Simulation summary

| Formula | Symmetry | System | Method | Remark | Result | experiment |
|---|---|---|---|---|---|---|
| PdCuSn8 | C222 | +2.4% uniaxial strain along [100] | GGA-PBE | doubtful | strain energy 1.493 meV atom⁻¹ | - |
| orthorhombic BaSrHf₂O₆ | Pmm2, no. 25 | at 3 GPa | HSE06@PBE | - | theoretical E_g (direct) 5.727 eV | - |
| zinc blende InSb | - | - | GGA-PBE | - | Voigt–Reuss–Hill shear modulus 19.47 GPa; Hill Young's modulus E_H 49.63 GPa; elastic stiffness coefficient c11 54.24 GPa; elastic stiffness coefficient c12 27.83 GPa; elastic stiffness coefficient c44 25.26 GPa; isotropic Poisson ratio (VRH) 0.274 | shear modulus 22.1 GPa (isotropic average of measured elastic constants), Young's modulus 61.9 GPa (zincblende, isotropic polycrystal average), C11 67.2 GPa (ZnS type, single crystal, adiabatic), C12 38 GPa, C44 30.2 GPa (cubic, single crystal, 298 K), Poisson's ratio 0.298 (isotropic average of measured elastic constants) |
| dhcp Al | P6₃/mmc, no. 194 | +2.25% shear strain between [1-100] and [11-20] | EAM (force field) | - | strain energy 0.934 meV atom⁻¹; shearing stress (τ) 0.797 GPa | - |
| AlB2-type YSi₂ | - | +2% biaxial strain in the (0001) plane | LDA | without LO-TO splitting | highest optical phonon frequency at Γ 381 1/cm | - |
| monoclinic Cd₃Bi₂S₂Cl₈ | C2/m, no. 12 | - | r2SCAN+rVV10 | - | directionally averaged hole effective mass (harmonic mean) 1.768 m_e | - |
| tetragonal In₂AlAs₃ | I-4m2, no. 119 | - | HSE06@PBE | - | theoretical E_gap 0.98 eV | - |
| tetragonal SrCo₂B₂O₆ | I-42m, no. 121 | - | PBE+U | - | average volume per atom 13.2 A^3/atom | - |
| tetragonal ordered Ta₀.₅Nb₀.₅Ru₃ | P4/mmm, no. 123 | -1.5% uniaxial strain along [100] | PW91 | - | density of electronic states g(E) within roughly 0.2 eV on either side of the Fermi level 1.165 states/eV per atom | - |
| hexagonal AgBSn | P6₃/mmc, no. 194 | - | LDA | - | average volume per atom 17.1 A^3/atom | - |
| rhombohedral InGaPAs | R3m, no. 160 | +1.5% biaxial strain in the (0001) plane | r²SCAN | - | average volume per atom 24.8 A^3/atom | - |
| tetragonal Sr₂RuNbO₆ | I4/m, no. 87 | +1.5% biaxial strain in the (001) plane | r²SCAN | - | net magnetic moment μ 0.10 Bohr magnetons per atom | - |
| trigonal Na₂CuCl₃ | P-3m1, no. 164 | - | WC | - | average volume per atom 19.8 A^3/atom | - |
| tetragonal TiAl | P4/nmm, no. 129 | -1.5% uniaxial strain along [100] | GGA-PBEsol | without LO-TO splitting | highest optical phonon frequency at Γ 279 1/cm | - |
| trigonal InGaAlP₃ | P3m1, no. 156 | -3% biaxial strain in the (0001) plane | RPBE | - | average volume per atom 22.1 A^3/atom | - |
| hexagonal SbNbSe₄ | P-6m2, no. 187 | - | LDA | - | formation enthalpy -0.39 eV per atom | - |
| monoclinic ordered Mg₀.₂Zn₀.₈O | Cm, no. 8 | - | GGA-PBE | - | shortest Zn nearest-neighbour distance 2.000 Å; longest Zn–neighbour distance in the first coordination sphere 2.011 Å | - |
| tetragonal TaVSe₅ | I4mm, no. 107 | - | GGA-PBEsol | - | average volume per atom 36.1 A^3/atom | - |
| hexagonal YTlS₂ | P6₃/mmc, no. 194 | - | B3LYP | - | theoretical E_g (direct) 3.631 eV | - |
| tetragonal Ba₃Sn₂TiO₉ | P4/mmm, no. 123 | -1.6% biaxial strain in the (100) plane | GGA-PBEsol | doubtful | directionally averaged hole effective mass (harmonic mean) 1.150 m_e | - |
| orthorhombic CdZnSeTe | Pmm2, no. 25 | +2% biaxial strain in the (001) plane | PET-MAD-S 1.6 (machine-learned potential) | - | average volume per atom 29.1 A^3/atom | - |
| monoclinic RbFePBr | Cc, no. 9 | - | GGA-PBEsol | doubtful | average volume per atom 26.4 A^3/atom | - |
| tetragonal HCl | I4mm, no. 107 | - | GW (G0W0 from LDA) | - | theoretical E_g (direct) 8.576 eV | - |
| rhombohedral ordered Ta₀.₅Nb₀.₅Co₂ | R-3m, no. 166 | +4.5% biaxial strain in the (0001) plane, other dimensions held | GGA-PBEsol | - | mean distance to the closest neighbouring atom 2.508 Å; shortest Nb nearest-neighbour distance 2.769 Å; longest Nb–neighbour distance in the first coordination sphere 2.972 Å | - |
| Rb2CaH2Cl2 | P4/mmm | - | PET-MAD-S 1.6+D3(BJ) (machine-learned potential) | - | formation enthalpy -1.50 eV per atom | - |
| tetragonal ordered Zn₀.₂Hg₀.₈S | I-4m2, no. 119 | - | GGA-PBEsol | - | elastic stiffness coefficient c44 27.00 GPa; isotropic Poisson ratio (VRH) 0.369; polycrystalline longitudinal sound velocity 3.512 km s⁻¹; v_t (polycrystal) 1.598 km s⁻¹; elastic Debye temperature θ_D 185.9 K | - |
| orthorhombic ordered AlP₀.₂₅As₀.₇₅ | Pmm2, no. 25 | - | LAK | - | average volume per atom 22.8 A^3/atom | - |
| rhombohedral SnCdF₄ | R-3m, no. 166 | - | GGA-PBE | - | theoretical E_gap 2.16 eV | - |
| trigonal PbGeP₂ | P3m1, no. 156 | - | r²SCAN | doubtful: it includes the strain energy of another functional's geometry | formation enthalpy 0.05 eV per atom | - |
| TaO2F | P42/mmc | at 6 GPa | GGA-PBE | doubtful | directionally averaged hole effective mass (harmonic mean) 2.198 m_e | - |
| InSbTe₃ | - | 2D slab, -1% biaxial strain in its plane | GGA-PBEsol | - | strain energy 1.601 meV atom⁻¹; average in-plane stress (tensile positive) -0.798 N/m | - |
| A15 Ti3Hg | Pm-3n | - | CHGNet 0.3.0 (machine-learned potential) | - | average volume per atom 17.8 A^3/atom | volume 17.44 Å³/atom (diffraction) |